First-principles data

PtS2 (P6_3mc, no. 186)
functional: LDA
calculated Eg: 0.56 eV
measured: PtS2 (P-3m1): band gap 0.95 eV

HfZrSnS6 (Cm, no. 8)
functional: r2SCAN+D3(BJ)
calculated Eg: 0.99 eV

BaC2 (C2/m, no. 12)
functional: optB88-vdW
calculated Eg: 2.09 eV

Ag2Cu2Al5In3 (Fmm2, no. 42)
functional: HSE
calculated Eg: 0.00 eV

fluorite-type FeSi2
functional: HSE
calculated Eg: 0.00 eV
measured: FeSi2 (orthorhombic β, Cmce): band gap 0.85 eV (298 K, direct)

CdB2O4 (Cccm, no. 66), uniaxial strain ∥ [100]: +1.6%, transverse dimensions constant
functional: r²SCAN
calculated Eg: 3.73 eV

Mn3Si (P6_3/mmc, no. 194), at the lattice parameters of Mn3Ge
functional: HSE
calculated Eg: 0.00 eV
measured: unstrained Mn3Si (Fm-3m): band gap 0 eV (metallic, no gap)

Ga4C3 (R-3m, no. 166), (0001) plane strained biaxially by +1.6%, remaining dimensions unchanged
functional: evGW0@PBEsol
calculated Eg: 1.00 eV

MgSnP2 (I-42d, no. 122), +1.2% [110] uniaxial strain
functional: HSE
calculated Eg: 2.05 eV

V3C2N (Immm)
functional: HISS
calculated Eg: 0.00 eV

LaCoO3 (R-3c)
functional: HSE
calculated Eg: 2.64 eV
measured: band gap 0.6 eV (rhombohedral distorted perovskite)

CdZn2Te3 (C222_1, no. 20)
functional: HSE
calculated Eg: 1.92 eV